{"compound": "TaZrSi", "space_group": "Fmmm", "method": "HSE06", "theoretical energy gap [eV]": 0.00}
{"compound": "half-Heusler ZrRhSb", "method": "LDA", "theoretical energy gap [eV]": 1.27}
{"compound": "Ti3IrGa5", "space_group": "P-62m", "system": "on the lattice of Zr3IrGa5", "method": "PBEsol", "theoretical energy gap [eV]": 0.00}
{"compound": "Cs2Al2P2S", "space_group": "C2/m", "method": "PBEsol0", "theoretical energy gap [eV]": 3.21}
{"compound": "PbTi2O5", "space_group": "Pmmn", "system": "under 6 GPa pressure", "method": "GW (G₀W₀@PBE)", "theoretical energy gap [eV]": 3.70}
{"compound": "TiO2", "space_group": "Fd-3m", "method": "HSE06", "theoretical energy gap [eV]": 3.31, "lab value": "TiO2 (phase not stated): band gap 3.0 eV (bulk)"}
{"compound": "MgCN2", "space_group": "R-3m", "method": "r²SCANh", "theoretical energy gap [eV]": 5.00}
{"compound": "CrF6", "space_group": "R-3", "method": "DD-RSH-CAM", "theoretical energy gap [eV]": 5.69}
{"compound": "AlN", "space_group": "F-43m", "system": "-2% [110] uniaxial strain", "method": "HSEsol", "theoretical energy gap [eV]": 4.34, "lab value": "unstrained AlN (zinc blende, F-43m): band gap 5.34 eV (indirect)"}
{"compound": "ordered Al2Se1.5S1.5", "space_group": "Cm", "system": "+1% [001] uniaxial strain", "method": "revPBE0", "theoretical energy gap [eV]": 3.08}
{"compound": "CuYTe2", "space_group": "R3m", "system": "lattice fixed to that of CuInTe2", "method": "evGW@r²SCAN", "theoretical energy gap [eV]": 0.60, "lab value": "unstrained CuYTe2 (low-temperature trigonal, P-3m1): band gap 0.6 eV (ceramic)"}
{"compound": "MgCdSTe", "space_group": "P3m1", "method": "HSEsol", "theoretical energy gap [eV]": 1.47}